| Crystal | Space group | Case | Functional | Result | observed |
|---|---|---|---|---|---|
| Hf₆PtSn | Pm-3, No. 200 | Ir_Pt defect, substituted fraction x = 1/4 | GAM | mean density of states in a window of roughly ±0.4 eV centred on E_F 1.109 states/eV per atom | - |
| Cd₂Al₃InO₈ | R-3m, No. 166 | - | DFT-r2SCAN | theoretical band gap 2.48 eV | - |
| Hf2TiN3 | P21/m | (100) surface, 16.2 Å film | DFT-PBEsol | mean density of states in a window of roughly ±0.2 eV centred on E_F 0.414 states/eV per atom | - |
| HfAgZn | P-62m, No. 189 | neutral V_Ag defect (next to 2 Ag, 6 Hf and 3 Zn), 27-atom supercell, referenced to the pure elements | DFT-PBEsol | energy of formation 1.58 eV | - |
| Ca₂Pt₃CuAs₄ | P-4m2, No. 115 | neutral Cu_As defect (site 1 of 3), simulation box of 30 atoms | r²SCAN+SOC | mean density of states in a window of roughly ±0.4 eV centred on E_F 0.388 states/eV per atom | - |
| (001)-oriented Hf₂Mo₂C₃ surface | C2/m, No. 12 | 15.6 Å thick | vdW-DF3-opt2 | mean density of states in a window of roughly ±0.2 eV centred on E_F 0.515 states/eV per atom | - |
| BaMgRu₂O₈ | I-4, No. 82 | - | DFT-PBEsol | formation energy -1.42 eV per atom | - |
| MgPtAl₅ | P4/mmm, No. 123 | Pb_Al defect (11-fold site), substituted fraction x = 1/20 | r²SCAN+SOC | mean density of states in a window of roughly ±0.4 eV centred on E_F 0.309 states/eV per atom | - |
| Ru₂Pt₂NiAl₅ | P4/mmm, No. 123 | neutral V_Ru defect, simulation box of 40 atoms | r²SCAN-L | mean density of states in a window of roughly ±0.4 eV centred on E_F 0.355 states/eV per atom | - |
| MnFeAl2 | Fm-3m | - | DFT-HSE06 | magnetization M 1.45 μB/atom | MnFeAl2 (alloy, Pm-3m): saturation moment per atom 0.4725 μB (5 K, vibrating sample magnetometry) |
| cubic perovskite KTaO₃ | - | W_K defect, substituted fraction x = 1/8 | DFT-r2SCAN | lattice constant a 3.981 Å; mean dopant–neighbour distance over the 12 closest atoms 2.751 Å; relative change in mean atomic volume -1.144 % | - |
| SnGeSe₂S₂ | P1, No. 1 | - | B3PW91 | theoretical band gap 2.85 eV | - |